DFT results

Within r2SCAN, Ca3GeN [Pm-3m] is found to have an atomic volume of 22.0 Å³/atom. Experiment gives it a volume of 21.53 Å³/atom (diffraction).
Ag2Te3 [Immm] was studied in HSE06, where its calculated bandgap energy equals 0.00 eV.
RbNiPuBr6 [P-31c] was studied in r2SCAN+U, where its calculated minimum direct energy gap equals 1.94 eV and its calculated E_g (with SOC) equals 1.71 eV.
Na3TlO2 [Pnma] was studied in r2SCAN, where its elastic constant C44 equals 28.5 GPa, its elastic constant C55 equals 30.3 GPa and its elastic constant C66 equals 29.8 GPa.
TaNb6Ge [R-3m] was studied in r2SCAN, where its bare conduction-electron plasma energy E_p equals 3.97 eV, its lowest principal unscreened plasma frequency equals 3.84 eV, its lowest-energy plasmon equals 20.81 eV, its plasmonic quality factor −ε_1/ε_2 at 633 nm equals 0.36, its total solar absorptance of an opaque surface equals 35 % and its light transmittance τ_v of a 10 nm layer equals 22 %.
C15H10Cl3HgN3O [P-1] was studied in r2SCAN+rVV10, where its average QTAIM atomic volume of Hg equals 23.8 Å^3, its average QTAIM atomic volume of C equals 9.4 Å^3, its average QTAIM atomic volume of O equals 16.7 Å^3, its average QTAIM atomic volume of N equals 14.2 Å^3, its average QTAIM atomic volume of H equals 5.8 Å^3 and its average QTAIM atomic volume of Cl equals 31.1 Å^3.
Na3RuCl7 [Cm] was studied in r2SCAN+rVV10 shifted to the HSE06 gap, where its refractive index for 589 nm light polarised at an angle of 12° to the a-axis equals 1.64, its real part of the refractive index for E ∥ b at 589 nm equals 1.75 and its n (λ = 589 nm, E at 17° to c) equals 1.91.
Within r2SCAN, Pd2CuAg2 [C2/c] is found to have a closest Pd–Pd contact distance of 2.69 angstrom, a Pd–Cu nearest-neighbor distance of 2.71 angstrom and a Cu–Ag nearest-neighbor distance of 2.73 angstrom.
Within r2SCAN, La2NiPdSb2 [P-6m2] is found to have a bare plasma frequency ω_pl of 1.61 eV, an rms band velocity at the Fermi level of 3.08 ×10⁵ m/s, a resistivity–mean free path product (ρλ) of 73.0 ×10⁻¹⁶ Ω m², a smallest intraband plasma frequency of 0.80 eV, a largest principal value of ω_p of 1.89 eV and a ρλ along the most favorable axis of 55.3 ×10⁻¹⁶ Ω m².
Within r2SCAN, YbFeB4 [Pbam] is found to have a bulk modulus of 195 GPa.
Within r2SCAN+rVV10, Cs2Ni2PtSe4 [Fmmm] is found to have a Cs 5p orbital occupancy per atom of 6.0, a VBM-referenced center of mass of the occupied Cs 5p partial DOS of -8.99 eV, a Ni 3d orbital occupancy per atom of 8.8, a VBM-referenced center of mass of the occupied Ni 3d partial DOS of -1.30 eV, a Pt 5d orbital occupancy per atom of 8.8 and a VBM-referenced center of mass of the occupied Pt 5d partial DOS of -2.77 eV.
RbAu(SO4)2 [P-1] was studied in r2SCAN, where its elastic constant C11 equals 57.2 GPa, its elastic constant C12 equals 10.4 GPa, its elastic constant C13 equals 19.0 GPa, its elastic constant C22 equals 28.6 GPa, its elastic constant C23 equals 14.9 GPa and its elastic constant C33 equals 48.5 GPa.